Computed values

* GeBi2Te4, Bi_Te⁰ defect (6-fold site) in a sheet, under +1% of biaxial strain in its plane, 28-atom cell: PW91 work function φ 5.03 eV
* IrCoCdSi(110) slab (No. 99), 6.0 Å film: r2SCAN meta-GGA (remark: doubtful) work function φ 4.60 eV
* AgAl3(010) slab (No. 12), 8.9 Å film: PW91 work function φ 4.03 eV
* MnCoPdNi (Pmm2), (110) surface, 6.3 Å film: DFT (PBEsol) work function φ 4.86 eV
* calcium (Ca), thin (110)-oriented layer, about 10 Å thick, with La for the outermost Ca: DFT (PBEsol) work function φ 2.75 eV
* OsSbS(001) slab (No. 14), 11.6 Å film: HSE06 hybrid DFT work function φ 4.85 eV
* rock-salt hafnium nitride(001) slab, 11.3 Å film: DFT (PBEsol) work function φ 2.44 eV; vs measured: HfN (Fm-3m): work function 3.7 eV
* tantalum nitride (TaN), thin (10-10)-oriented layer, about 8 Å thick, with Hf for the outermost Ta: r2SCAN meta-GGA work function φ 4.01 eV
* Sc2V(11-20) slab (No. 187), 9.4 Å film: DFT (PBEsol) work function φ 3.78 eV
* Cd2P3I(001) slab (No. 15), 14.7 Å film: HSE03 (remark: doubtful: a missing or small moment may come from starting with too little spin, or none) work function φ 5.00 eV
* HgPBr (No. 8), 2D sheet, 3 layers: PBE+D3(BJ) (remark: doubtful) work function φ 3.35 eV
* CaAg(001) slab (No. 63), 9.4 Å film: DFT (PBE) work function φ 3.15 eV
* tantalum disulfide (TaS2) (No. 166), 2D sheet, 4 layers: PBE+D3(BJ) work function φ 5.06 eV; vs measured: TaS2 (P63/mmc): work function 5.6 eV
* ordered NiSb0.5As0.5(11-20) slab (No. 187), 11.3 Å film: r2SCAN meta-GGA work function φ 4.84 eV
* ordered Hf0.8Ti0.2C(100) slab (No. 12), 4.6 Å film: DFT (PBE) work function φ 4.06 eV
* C54-titanium disilicide(010) slab, 10.2 Å film: DFT (PBEsol) work function φ 4.67 eV; vs measured: TiSi2 (Fddd): work function 3.95 eV
* PdPtSi2(100) slab (No. 31), 3.6 Å film: r2SCAN meta-GGA work function φ 5.07 eV
* W2MoSi6(001) slab (No. 21), 6.6 Å film: r2SCAN+rVV10 work function φ 4.37 eV
* ruthenium diboride (RuB2) (No. 59), (100) surface, 4.3 Å film: r2SCAN+rVV10 work function φ 4.96 eV
* rock-salt YSe (Fm-3m), (001) surface, 17.1 Å film: r2SCAN meta-GGA work function φ 2.52 eV
* ordered CoGa0.5Al0.5(110) slab (No. 123), 6.0 Å film: DFT-LDA work function φ 4.93 eV
* FeNiB2(100) slab (No. 31), 7.7 Å film: DFT (PBEsol) (remark: doubtful) work function φ 5.19 eV
* ZrTa2Si6 (C222), (001) surface, 13.4 Å film: r2SCAN meta-GGA work function φ 4.13 eV
* orthorhombic nickel monosilicide(100) slab (No. 62), 7.7 Å film: DFT (PBE) work function φ 4.75 eV; vs measured: NiSi (Pnma): work function 4.84 eV
* RuO2 (P42/mnm), (001) surface, 7.7 Å film: vdW-DF-C09 work function φ 4.32 eV; vs measured: RuO2 (P42/mnm): work function 5 eV (approximate, electrode)
* rock-salt scandium nitride(110) slab, 7.9 Å film: revPBE work function φ 2.55 eV
* platinum digermanide (PtGe2) (No. 58), (001) surface, 5.8 Å film: DFT (PBEsol) work function φ 4.68 eV
* cobalt aluminide (CoAl) (No. 166), (11-20) surface, 5.4 Å film: DFT (PBEsol) work function φ 4.21 eV
* TiMoN(100) slab (No. 74), 4.1 Å film: DFT (PBEsol) work function φ 3.57 eV
* yttrium nickel borocarbide (YNi2B2C) (No. 139), (100) surface, 5.3 Å film: DFT (PBE) work function φ 4.05 eV
* zirconium carbide (ZrC), thin (001)-oriented layer, about 9 Å thick, with Nb for the outermost Zr: MS2 work function φ 3.90 eV
* hcp technetium(0001) slab, 4.4 Å film: DFT (PBEsol) work function φ 4.83 eV; vs measured: Tc (P63/mmc): work function 4.88 eV (polycrystal)